Calculated properties

Li2BeF4 (R-3) | HSEsol | computed least direct gap: 10.06 eV
FeGa3 (P42/mnm, no. 136), at the r2SCAN geometry | CAM-B3LYP | computed least direct gap: 3.88 eV
LaSbS2Br2 (P21/c, no. 14), structure relaxed with r2SCAN+rVV10 | HISS | computed least direct gap: 3.40 eV
zircon-type ErVO4 | vdW-DF3-opt2 (remark: 4f levels left out) | computed least direct gap: 2.87 eV
CsSnI3 (Pnma, no. 62), structure relaxed with r2SCAN+rVV10 | HSE06 with spin-orbit coupling (remark: it relaxed far from the starting structure) | computed least direct gap: 0.72 eV
Sr(NO3)2 (Pa-3, no. 205) | HSEsol | computed least direct gap: 6.00 eV
CuSO4·5H2O (P-1) | r²SCANh | computed least direct gap: 3.35 eV
K2FeGe3Se8 (P21, no. 4) | HSE06 | computed least direct gap: 2.33 eV [measured: band gap = 1.95 eV (monoclinic)]
delta-Er2S3, at the r2SCAN geometry | CAM-B3LYP (remark: 4f levels left out) | computed least direct gap: 5.10 eV [measured: band gap = 2.58 eV (monoclinic, single crystal)]
LiZnP (F-43m, no. 216), at the r2SCAN geometry | HSE06 with spin-orbit coupling | computed least direct gap: 2.57 eV
perovskite KMgF3 (Pm-3m) | PBE+D3 | computed least direct gap: 7.48 eV
SrCu2O2 (I41/amd), on the r2SCAN structure | HISS | computed least direct gap: 3.76 eV [measured: optical gap = 3.34 eV (at an unstated temperature, by spectroscopic ellipsometry, on a polycrystal)]
brannerite-type MgV2O6 | vdW-DF-cx | computed least direct gap: 2.57 eV
mcconnellite (CuCrO2) | HSE06 | computed least direct gap: 3.53 eV [measured: smallest direct gap = 3.24 eV (powder, 295 K, diffuse reflectance)]
Li(H2SeO3)(HSeO3) (Pc) | HSE06+D3 | computed least direct gap: 6.08 eV [measured: optical gap = 4.9 eV (single crystal, 298 K, approximate value, optical absorption edge)]
Ag8GeS6 (Pna21), on the r2SCAN structure | G0W0@r²SCAN | computed least direct gap: 1.50 eV [measured: band gap = 1.39 eV (single crystal, photocurrent quantum yield spectra)]
dwornikite (NiSO4·H2O) | vdW-DF3-opt2 | computed least direct gap: 1.50 eV
NaSc(SeO3)2 (Pnma, no. 62) | PBE0 | computed least direct gap: 6.29 eV [measured: optical gap = 5.5 eV (298 K, UV-vis diffuse reflectance)]
tetragonal CsPb2Br5, structure relaxed with r2SCAN+rVV10 | QSGW | computed least direct gap: 5.98 eV
cubic Lu2O3 | PBE0 | computed least direct gap: 6.03 eV [measured: band gap = 5.8 eV (cubic)]
zircon-type GdVO4 | vdW-DF2 | computed least direct gap: 2.77 eV
Na3WO4Cl (P4/nmm, no. 129) | HSEsol | computed least direct gap: 6.27 eV
Ir2S3 (Pbcn, no. 60) | r²SCAN0 | computed least direct gap: 2.67 eV
CdI2-type CoBr2, r2SCAN+U+rVV10 relaxed structure | CAM-B3LYP | computed least direct gap: 6.45 eV [measured: CoBr2 (P-3m1): band gap = 3.0 eV (film, 1 layer, scanning tunnelling spectroscopy)]
diopside (CaMgSi2O6) (C2/c) | HSE06 | computed least direct gap: 6.97 eV
CsCdAuS2 (Cmme), on the r2SCAN+rVV10 structure | DD-r²SCANH with spin-orbit coupling | computed least direct gap: 3.77 eV
CuFeSe2 (P-42m), on the r2SCAN structure | HLE17 | computed least direct gap: 0.85 eV
ZrGeO4 (I41/a, no. 88) | r²SCAN+rVV10 | computed least direct gap: 4.74 eV
orthorhombic SrZrO3 (Pnma, no. 62), at the r2SCAN geometry | HSE06 with spin-orbit coupling | computed least direct gap: 5.34 eV
orthorhombic perovskite BaZrS3 | r²SCAN0 | computed least direct gap: 2.69 eV [measured: band gap = 1.92 eV (single crystal, 295 K, band-to-band photoluminescence)]
BiPS4 (Ibca) | optB86b-vdW | computed least direct gap: 1.40 eV
Tl3TaS4 (I-43m, no. 217), structure relaxed with r2SCAN+rVV10 | DD-r²SCANH with spin-orbit coupling | computed least direct gap: 3.33 eV [measured: band gap = 2.6 eV]